We ran GW (G0W0@PBE) on Ga₂S₂Se (space group Imm2) (+2.4% equibiaxial strain in (100)) and found that its calculated band gap E_g is 1.54 eV. When FeCoNi (space group Imm2) (using the FeCoPt cell parameters) is calculated with DFT (PBE), the calculated band gap E_g is 0.00 eV. We ran HSE06@PBE on ordered GeS₀.₅Te₀.₅ (space group Cm) (-2% equibiaxial strain in (100)) and found that its calculated band gap E_g is 0.49 eV. We ran GFN1-xTB (tight binding) on Mo₃ReS₈ (space group P6̄m2) (-1.2% equibiaxial strain in (0001)) (remark: doubtful: it relaxed to a cell whose proportions differ from the given one's by over 8%) and found that its calculated band gap E_g is 0.00 eV. We ran PBE+D3(BJ) on Sc2Te3 (space group R-3m) and found that its calculated band gap E_g is 0.16 eV. We ran HSE06@PBE on an atomically thin sheet of WTe₂ and found that its calculated band gap E_g is 1.53 eV. We ran PBE+D3(BJ) on Mg₅ZnO₆ (space group C2/m) (-3% equibiaxial strain in (001)) and found that its calculated band gap E_g is 3.71 eV. We ran DFT (PBE) on ordered NbW₀.₅Mo₀.₅ (space group P2/m) (-2.4% equibiaxial strain in (100)) and found that its calculated band gap E_g is 0.00 eV. When Sr₃V₂O₈ (space group R3̄m) is calculated with PBE0, the calculated band gap E_g is 6.04 eV. Experimentally, it has a band gap of 3.75 eV (powder, UV-vis diffuse reflectance). We ran DFT (PBEsol) on BaCdF₄ (space group R3̄m) and found that its calculated band gap E_g is 3.81 eV. When MgZnSSe (space group P3m1) is calculated with GW (G0W0@PBE), the calculated band gap E_g is 3.29 eV. When GaInO3 (space group R32) (-0.75% uniaxial strain along [0001]) is calculated with HSE06@PBE, the calculated band gap E_g is 3.24 eV. Measurements on unstrained GaInO3 (β-Ga2O3 type, C2/m) find a band gap of 3.3 eV (approximate). When Mg4S3Te (space group P3m1) is calculated with hybrid DFT (HSE06), the calculated band gap E_g is 1.84 eV. We ran HSE06@PBE on W₂Mo₂S₅Se₃ (space group Pm) (uniaxially strained by -1.2% along [100]) and found that its calculated band gap E_g is 1.25 eV. We ran PBE+D3 on InGaSeTe (space group P6̄m2) (uniaxially strained by +2.4% along [112̄0]) and found that its calculated band gap E_g is 0.00 eV. When ZrBr2 (space group Fm-3m) is calculated with DFT (PBE), the calculated band gap E_g is 0.00 eV. We ran DFT (r2SCAN) on Sn₂PbSi (space group R3m) (using the Sn₂GeSi cell parameters) and found that its calculated band gap E_g is 0.00 eV. We ran DFT (PBE) on FeNiB (space group Amm2) (+1.5% uniaxial strain along [001], other dimensions held) and found that its calculated band gap E_g is 0.00 eV. We ran HSE06@PBE on CdGeP₂ chalcopyrite (uniaxially strained by -0.75% along [100]) and found that its calculated band gap E_g is 1.58 eV. In the lab, unstrained CdGeP2 (I-42d) shows a band gap of 1.8 eV (0 K). We ran hybrid DFT (HSE06) on MgHfO₃ (space group R3c) and found that its calculated band gap E_g is 6.84 eV. When BeSe (space group F4̄3m) (using the BeS cell parameters) is calculated with GW (G0W0@PBE), the calculated band gap E_g is 3.29 eV. Measurements on unstrained BeSe (adamantine, F-43m) find a band gap of 4.3 eV (300 K). We ran HSE06@PBE on ZnHgS2 (space group P3m1) and found that its calculated band gap E_g is 1.30 eV. We ran GW (G0W0@PBE) on rutile TiO₂ (uniaxially strained by +4.5% along [110]) and found that its calculated band gap E_g is 3.26 eV. Experimentally, unstrained TiO2 (rutile, P42/mnm) has a band gap of 3.05 eV (298 K). We ran GW (G0W0@PBE) on Si₃CO₈ (space group C2) (+1.5% equibiaxial strain in (001)) and found that its calculated band gap E_g is 8.84 eV.